Calculated properties

formula	space group	theory	average volume per atom [Å³ per atom]	expt.
InAs	-	MACE-MPA-0 (machine-learned potential)	30	volume = 27.79 Å³/atom (diffraction)
Ca3MgF8	#221	DFT (PBE)	13	-
MgZnO2	R-3m	DFT (PBE)	10	-
C40 NbSi2	#180	DFT (PBE)	15	volume = 14.60 Å³/atom (diffraction)